1. monoclinic BaBiO3 (C2/m), +1% uniaxial strain along [010]: PBE strain energy 0.700 meV atom⁻¹, σ_uniaxial (tensile > 0) 1.305 GPa
2. BaSrTa2O6 (Amm2), +2.4% [100] uniaxial strain: PBE strain energy 5.707 meV atom⁻¹, σ_uniaxial (tensile > 0) 5.818 GPa
3. TaNbAsP (Imm2), -1% (001) biaxial strain: MACE-MPA-0 (machine-learned potential) volume 16.3 Å³ per atom
4. Sc3Si6N11 (P4bm): PET-MAD-S 1.6 (machine-learned potential) volume 11.3 Å³ per atom
5. zircon (ZrSiO4), -1.5% (001) biaxial strain: rigid-ion Morse (force field) strain energy 8.947 meV atom⁻¹, average in-plane stress (tensile positive) -8.991 GPa
6. B1 hafnium mononitride: PET-MAD-S 1.6 (machine-learned potential) isotropic shear modulus μ (Hill approximation) 130.4 GPa, aggregate Young's modulus Y (VRH) 329.5 GPa, second-order elastic constant C11 536.7 GPa, second-order elastic constant C12 79.65 GPa, second-order elastic constant C44 87.94 GPa, isotropic Poisson ratio (VRH) 0.263 [measured: shear modulus = 202 GPa (cubic), Young's modulus = 420 GPa (ceramic, 298 K, stoichiometric, porosity unknown), C11 = 679 GPa (rock salt), C12 = 119 GPa (rock salt), C44 = 150 GPa (295 K, neutron scattering), Poisson's ratio = 0.25 (cubic)]
7. zeta phase FeZn13, +2% (001) biaxial strain: LDA magnetic moment per atom 0.03 Bohr magnetons per atom
8. ordered Mg0.75Zn0.25O (R-3m), -2.25% (10-10) biaxial strain: rigid-ion Morse (force field) strain energy 11.08 meV atom⁻¹, average in-plane stress (tensile positive) -8.701 GPa
9. TaMo (Cmmm): PBE E_form -0.10 eV/atom
10. stannite CZTSe, pressurized to 8 GPa: PBE0 theoretical bandgap 1.52 eV [measured: Cu2ZnSnSe4 (tetragonal (kesterite or stannite), I-4) at ambient pressure: band gap = 0.93 eV (300 K, spectroscopic ellipsometry)]
11. 3C-SiC (F-43m), +1.2% uniaxial strain along [001]: RPBE strain energy 1.484 meV atom⁻¹, σ_uniaxial (tensile > 0) 3.865 GPa
12. carbon, two-dimensional (2D) nanosheet, in-plane uniaxial ε = +2%, ⊥ shortest lattice translation: revPBE softest optical mode frequency at q = 0 (negative if unstable) 861.3 cm⁻¹
13. tin(II) sulfide, two-dimensional (2D) nanosheet, uniaxial Δa/a0 = +3.2%, with a the shortest lattice vector: PBEsol (remark: doubtful: the k-points may have missed a band edge, or a crossing of bands) electron affinity χ 3.42 eV
14. SrPbBr4 (P4/nmm): PET-MAD-S 1.6+D3(BJ) (machine-learned potential) (remark: without LO-TO splitting) ω_max(Γ) 171 cm⁻¹
15. AgPbAs (P42/mmc), pressurized to 3 GPa: PBEsol volume 25.7 Å³ per atom
16. iron arsenide (P63/mmc), relaxed from P63/mmc: MS2 electronic density of states near the Fermi level (within about 0.2 eV) 0.678 states/eV per atom, average Fermi velocity 4.077 10⁵ m/s, degree of spin polarisation around EF -7.78 %, largest on-site spin moment 0.712 Bohr magnetons [measured: FeAs (MnP type, Pnma): ordered moment = 0.5 μB (for Fe, double-helical spin order)]
17. AuAlO2 (R-3m), at 1.5 GPa: PBE (remark: doubtful) electronic density of states near the Fermi level (within about 0.2 eV) 0.053 states/eV per atom
18. PbZr3O4F6 (Fm-3m), +0.75% (001) biaxial strain: PBEsol strain energy 0.771 meV atom⁻¹, average in-plane stress (tensile positive) 1.802 GPa
19. In2Al2SbPAs2 (P1), P1 order with 67% unlike pairs: r²SCAN E_form -0.42 eV/atom
20. MoCoSi (F-43m), -2% (001) biaxial strain: PBE electronic density of states near the Fermi level (within about 0.2 eV) 1.215 states/eV per atom, average Fermi velocity 1.976 10⁵ m/s, degree of spin polarisation around EF 45.58 %, largest on-site spin moment 0.466 Bohr magnetons
21. CuSnO2, two-dimensional (2D) nanosheet, in-plane uniaxial ε = +1.6%, ⊥ shortest lattice translation, other dimensions kept constant: optB86b-vdW (remark: doubtful) electronic density of states near the Fermi level (within about 0.2 eV) 0.288 states/eV per atom
22. CdCuO2 (R3m), -0.5% [0001] uniaxial strain: optB86b-vdW theoretical bandgap 0.00 eV
23. Nb6Zn7 (R-3m), -4.5% biaxial strain in the (0001) plane, other dimensions held: PBEsol electronic density of states near the Fermi level (within about 0.4 eV) 0.599 states/eV per atom
24. L12 MgAg3, +1% (001) biaxial strain: optB88-vdW electronic density of states near the Fermi level (within about 0.2 eV) 0.284 states/eV per atom, average Fermi velocity 12.91 10⁵ m/s, strain energy 1.235 meV atom⁻¹, average in-plane stress (tensile positive) 0.893 GPa